DFT results

compound	symmetry	system	lab value	theory	remark	result
HfVAsP	#44	-	-	DFT (PBE)	-	net magnetic moment 0.2 μB per atom
PbCdS₂	#156	at 2 gigapascals	-	r2SCAN meta-GGA	-	volume 29 Å³ per atom
Ga₂SbCl	#187	-	-	rev-vdW-DF2	-	lattice constant a 3.656 Å; lattice constant c 19.64 Å; density 4.333 g/cm³; mean distance to the nearest neighbour 2.619 Å
chalcopyrite copper indium telluride	-	-	-	r2SCAN meta-GGA	-	lowest optical phonon at the zone centre (negative if imaginary) 50.18 cm⁻¹
HfZrN2	C2/m	+2.4% biaxial strain in the (010) plane	-	DFT (PBE)	-	density of states within about 0.2 eV of the Fermi level 0.305 states/eV per atom
Al₃NSb₂	#156	-	-	DFT (PBE)	-	density of states within about 0.2 eV of the Fermi level 0.243 states/eV per atom
Cd₃TeS₂	#36	+3.6% [100] uniaxial strain, lateral dimensions fixed	-	DFT-LDA	-	energy relative to the unstrained cell 8.548 meV/atom; uniaxial stress, positive in tension 2.747 GPa
Cs₂LiAlH₆	#225	-	-	DFT (PBEsol)	-	mean electron effective mass 0.45 electron masses
MoCd₃	#221	-	-	DFT (PBE)	-	density of states within about 0.2 eV of the Fermi level 0.525 states/eV per atom; mean Fermi velocity 2.564 10⁵ m/s; shear modulus (Hill average) 46.11 GPa; Young's modulus (Hill average) 120.4 GPa; elastic constant C11 140.5 GPa; elastic constant C12 84.91 GPa
Hf₂Sn₂PtSe₁₀	#156	-	-	rev-vdW-DF2	doubtful: the gap is so narrow that the bands may be crossed or inverted	calculated smallest direct gap 0.879 eV
CoRuGeSi	#4	-	-	DFT (PBE)	doubtful: the average over energy may be far from the value at the Fermi level itself, and can even change the other way	spin polarisation near the Fermi level -19.87 %
Ge9Si	I-4m2	+2.4% shear strain between [001] and [100]	-	PET-MAD-S 1.6 (machine-learned potential)	-	lowest optical phonon at the zone centre (negative if imaginary) 59.44 cm⁻¹
marcasite-type RuTe2	Pnnm	-	RuTe2 (Pa-3): formation enthalpy = -121.1 kJ/mol (powder, 298.15 K, Knudsen effusion mass spectrometry at 860-1030 K)	DFT (PBE)	-	formation energy -0.3 eV per atom
Ta₃SbO₁₀	#6	-	-	MACE-MPA-0 (machine-learned potential)	-	lowest optical phonon at the zone centre (negative if imaginary) 39.10 cm⁻¹
ScGaO₃	#155	-1.2% (0001) biaxial strain	-	DFT (PBE)	-	strain normal to the (0001) plane 1.030 %
SnSi₃	#160	-	-	CHGNet 0.3.0 (machine-learned potential)	-	volume 24 Å³ per atom